Calculated properties

Formula  Space group  System  Functional  Remark  Result  observed
Pt3Ge2  Cmcm  (100) slab, thickness t = 7.1 Å  optB88-vdW  -  N(E) within ~0.2 eV of EF 0.480 states/eV per atom  -
CoP2  P21/c  (100) slab, thickness t = 10.1 Å  DFT-r2SCAN  -  ionisation energy 5.33 eV  -
MgSiO3  C2/m  -  DFT-PBE  -  theoretical lowest direct band-gap energy E_dir 4.417 eV  MgSiO3 (enstatite, Pbca): band gap 8.8 eV (300 K, normal-incidence specular reflectance)
Ga3AlP3As  R3m  (11-20) slab, thickness t = 9.7 Å  DFT-PBEsol  -  EA 4.51 eV  -
Cd2SeTe  P3m1  (11-20) slab, thickness t = 13.3 Å  HSE06@PBE  -  theoretical lowest direct band-gap energy E_dir 1.814 eV  -
InMnO3  P63/mmc  neutral O vacancy (3-fold site), 30-atom cell  DFT-PBEsol  not the ground state  average nearest-neighbor outward relaxation at the defect site 0.023 Å; maximum host-atom displacement 0.098 Å  -
GaAl5N6  R3  C substitutional on N (C_N) (site 4 of 4), dopant: C, 16.7%  DFT-r2SCAN  -  a 5.501 Å; cell length c 14.95 Å; mean dopant–neighbour distance over the 4 closest atoms 1.983 Å; relative change in mean atomic volume 3.092 %  -
W2MoC3  P-6m2  B substitutional on C (B_C) (next to 6 W), sublattice concentration 1/12  DFT-PBE  -  substitution energy 0.69 eV  -
TiMoN  Imma  -  DFT-PBEsol  -  ΔEf -0.99 eV/atom  -
GeSi13  R3m  -  GFN1-xTB (tight binding)  -  theoretical maximum gap around the Fermi energy 0.533 eV; theoretical ε(lowest unoccupied) − ε(highest occupied) 0.533 eV  -
InGa2As3  P3m1  neutral In antisite on the As site (In_As) (next to 3 Ga and 1 In), cell size N_atoms = 24  DFT-PBE  -  theoretical ε(lowest unoccupied) − ε(highest occupied) 0.000 eV  -
Ti2TaNi2Al11  P4mm  -  DFT-PBE  -  N(E) within ~0.4 eV of EF 0.386 states/eV per atom  -
Ga3AlAs3Sb  Pmm2  Si substitutional on As (Si_As) (site 1 of 3), sublattice concentration 1/12  DFT-r2SCAN  -  substitution energy 1.66 eV  -
Na4BaSrCd2Sb4  Pm  -  DFT-HSE06  doubtful: it includes the strain energy of another functional's geometry  mixing energy relative to Na2SrCdSb2 and Na2BaCdSb2 in the Pmc21 structure 1.371 meV atom⁻¹  -
Pb6S5Se  C2/m  -  HSE06@PBE  -  theoretical E_gap 0.56 eV  -
TaNb2N3  P-6m2  (11-20) slab, thickness t = 4.4 Å  DFT-PBEsol  -  electron work function 4.00 eV  -
GeSi5N8  Pm  neutral N self-interstitial (N_i), cell size N_atoms = 28  DFT-PBE  -  total spin moment ms of the cell 1 μB  -
Nb2CAs MAX phase  P63/mmc  neutral vacancy on the Nb sublattice (V_Nb), 32-atom simulation cell, with respect to the elemental phases  r²SCAN+rVV10  -  energy of formation 3.39 eV  -
TaP  I41md  (110) slab, thickness t = 7.1 Å  DFT-r2SCAN  -  specific surface energy 2.41 J/m²  -
NaGeTaO5  C2/c  -  DFT-PBEsol  -  cell volume per atom 12.9 Å^3/atom  volume 12.75 Å³/atom (diffraction)
wurtzite ZnS  P63mc  -  PET-OMAD-S (machine-learned potential)  -  cell volume per atom 19.2 Å^3/atom  volume 19.81 Å³/atom (diffraction)
HfSiTe  -  I substitutional on Te (I_Te) in a sheet, +0.5% in-plane biaxial strain, 1 in 8 substituted  WC  doubtful  N(E) within ~0.4 eV of EF 0.282 states/eV per atom  -
Zr3SnO8  I-42m  -  DFT-PBE  -  theoretical E_gap 3.66 eV  -
InCu3O2  R-3m  (0001) surface, 13.1 Å film  WC  -  ionisation energy 4.31 eV  -
wurtzite MgO  P63mc  neutral Cu in an interstitial position (Cu_i), 48-atom host supercell, O-rich regime  SevenNet-l3i5 (machine-learned potential)  -  energy of formation 3.47 eV  -
GeSi2C2Sn  P3m1  As substitutional on Sn (As_Sn) (site 1 of 2), dopant: As, 12.5%  DFT-PBE  -  N(E) within ~0.4 eV of EF 0.132 states/eV per atom  -
IrCo2Ni  Pmmm  (110) slab, thickness t = 8.4 Å  PW91  not the ground state  specific surface energy 2.35 J/m²  -
Sb2Se2Te  R-3m  -  DFT-HSE06  -  theoretical E_gap 0.40 eV  -
Mn4Ru2SiGe  P-4m2  -  rev-vdW-DF2  doubtful: it includes the strain energy of another functional's geometry  mixing energy relative to Mn2RuSi and Mn2RuGe in the F-43m structure 2.402 meV atom⁻¹  -
In2AlGaMg2O8  Pm  -  SevenNet-0 (machine-learned potential)  -  K0 147 GPa  -
Mn3Fe3Co2  P-4m2  Ag substitutional on Mn (Ag_Mn) (next to 4 Fe and 4 Mn), sublattice concentration 1/12  DFT-r2SCAN  -  N(E) within ~0.4 eV of EF 0.690 states/eV per atom; degree of spin polarisation around EF -13.79 %; total spin moment ms of the cell 81.02 μB; max. atomic spin moment ms 3.278 μB  -
PdSi  P4/nmm  -  SevenNet-0 (machine-learned potential)  -  ΔEf -0.47 eV/atom  PdSi (Pnma): formation enthalpy -57.7 kJ/mol (298 K)